Computed values

## cubic Laves phase MgCu2, at 20 gigapascals
SevenNet-l3i5 (machine-learned potential) results
atomic volume: 12 Å^3/atom
observed: MgCu2 (Fd-3m) at ambient pressure: volume = 14.42 Å³/atom (diffraction)

## Fe2Pt3Ni3 (Pmm2), +1.6% biaxial strain in the (001) plane
PET-OMat-S (machine-learned potential) results
atomic volume: 13 Å^3/atom

## heazlewoodite (Ni3S2)
PET-OMat-S (machine-learned potential) results
atomic volume: 13 Å^3/atom
observed: volume = 13.50 Å³/atom (diffraction)

## W2Mo2S3Te5 (Pm), under biaxial strain of -2.4% in the (001) plane
rev-vdW-DF2 results
atomic volume: 22 Å^3/atom

## CuGaSi2O6 (C2/c)
MACE-MPA-0 (machine-learned potential) results
atomic volume: 15 Å^3/atom

## IrPdSi2 (Pmn21), under biaxial strain of +3% in the (001) plane
PBE results
atomic volume: 15 Å^3/atom

## wurtzite InAs
PET-OMat-S (machine-learned potential) results
atomic volume: 30 Å^3/atom
observed: InAs (F-43m): volume = 27.79 Å³/atom (diffraction)

## double perovskite Ba2YNbO6, under biaxial strain of +0.75% in the (001) plane
PBE results
atomic volume: 16 Å^3/atom
observed: unstrained Ba2YNbO6 (Fm-3m): volume = 14.99 Å³/atom (diffraction)

## K2LaNdO4 (I-4m2)
MACE-MPA-0 (machine-learned potential) results
atomic volume: 18 Å^3/atom

## CaRu2PAs (I4mm)
MACE-MPA-0 (machine-learned potential) results
atomic volume: 17 Å^3/atom

## AsTaO4 (Cmmm)
r2SCAN results
atomic volume: 12 Å^3/atom

## Li2VTe2 (P-4m2)
PBE results
atomic volume: 27 Å^3/atom

## GeSnSi4N8 (P1), uniaxially strained by -1.2% along [100]
GFN1-xTB (tight binding) results
atomic volume: 11 Å^3/atom

## Pb2ZrTiO6 (Pmm2)
PBEsol results
atomic volume: 14 Å^3/atom

## Zr6FeTe2 (P-62m), under biaxial strain of +3% in the (0001) plane
PET-OMat-S (machine-learned potential) results
atomic volume: 22 Å^3/atom

## cubic LaAlO3 (Pm-3m), under biaxial strain of +4.5% in the (111) plane
PBEsol results
atomic volume: 12 Å^3/atom
observed: unstrained LaAlO3 (Pm-3m): volume = 11.08 Å³/atom (diffraction)

## Ca2AlTaO6 (P4/mmm)
PBE results
atomic volume: 12 Å^3/atom

## GeMoSi (P-62m), at 3 gigapascals
PBEsol results
atomic volume: 15 Å^3/atom

## SnZnS2 (P-6m2)
PBE+D2 results
atomic volume: 27 Å^3/atom

## SnO2 (P42/nmc)
LDA results
atomic volume: 11 Å^3/atom
observed: SnO2 (P42/mnm): volume = 11.91 Å³/atom (diffraction)

## Sn5CdO6 (Pm)
PBE+D3(BJ) results
atomic volume: 17 Å^3/atom

## NiSi2 (Fm-3m)
PBE results
atomic volume: 13 Å^3/atom
observed: volume = 13.17 Å³/atom (diffraction)

## Ta5W5N12 (P321)
MACE-MPA-0 (machine-learned potential) results
atomic volume: 11 Å^3/atom

## WCoNiPdSi8 (R3m)
PBE results
atomic volume: 15 Å^3/atom